DFT results

When K2AgYb3S6 (space group C2/m) is calculated with HSE12 (remark: doubtful: a missing or small moment may come from starting with too little spin, or none), the D(E) averaged from about 0.4 eV below to about 0.4 eV above E_F is 0.486 states/eV per atom. We ran DFT-PBEsol on Co4PSi3Y2 (space group P4mm) (ferromagnetic) and found that its mean atomic volume is 14.0 Å³/atom. When TaTi2Se4Te2 (space group P3m1) (+2% biaxial strain in the (0001) plane) is calculated with r²SCAN+D3(BJ), the strain energy is 8.745 meV/atom and the avg. in-plane stress (+ = tension) is 2.819 GPa. When Mg3PtAg2 (space group P4/mmm) is calculated with DFT (LDA), the D(E) averaged from about 0.2 eV below to about 0.2 eV above E_F is 0.320 states/eV per atom. When CsF6LaPb (space group P321) (P3-ordered, unlike-pair fraction 40%) is calculated with CAM-B3LYP (remark: doubtful: it includes the strain energy of another functional's geometry), the energy difference ΔE with respect to the P3 arrangement having 60% dissimilar-atom pairs is 5.282 meV/atom. We ran mTASK on OSe3Te (space group P1) (+1.5% [010] uniaxial strain) and found that its electron effective mass is 1.07 mₑ. We ran DFT-r2SCAN on Co2Mg3Sc2 (space group C2/m) (remark: doubtful: it includes the strain energy of another functional's geometry) and found that its enthalpy of formation is -0.04 eV/atom. When WTiO4 (space group I41md) is calculated with DFT-PBEsol, the mean atomic volume is 10.8 Å³/atom. When PbPr2Sc2O7 (space group I4/mmm) is calculated with DFT-HSE06, the max. atomic spin moment m_s is 1.901 μ_B. When Au3Cu (space group Pmmn) (+1.6% biaxial strain in the (001) plane) is calculated with SevenNet-l3i5 (machine-learned potential), the mean atomic volume is 16.9 Å³/atom. Experimentally, unstrained Au3Cu (Pm-3m) has a volume of 15.76 Å³/atom (diffraction). We ran MS0 on AlCdGaSe3Te (space group P1) and found that its mean atomic volume is 28.1 Å³/atom. We ran rev-vdW-DF2 on FeIY (space group P-3m1) and found that its mean atomic volume is 25.8 Å³/atom. We ran DFT-HSE06 on PdCu2 (space group C2/m) (at 16 GPa) and found that its D(E) averaged from about 0.2 eV below to about 0.2 eV above E_F is 0.243 states/eV per atom. We ran DFT-HSE06 on AlFe6Ge2 (space group P-62m) (remark: doubtful: it relaxed to a cell whose proportions differ from the given one's by over 8%) and found that its enthalpy of formation is -0.02 eV/atom. We ran DFT-HSE06 on CdHg2SeTe2 (space group P3m1) (in the unit cell of Hg2ZnSeTe2) and found that its calculated E_g is 0.28 eV. We ran OFR2 on NiAs-type IrSn (space group P63/mmc) and found that its mean atomic volume is 19.2 Å³/atom. As measured, it has a volume of 19.05 Å³/atom (diffraction).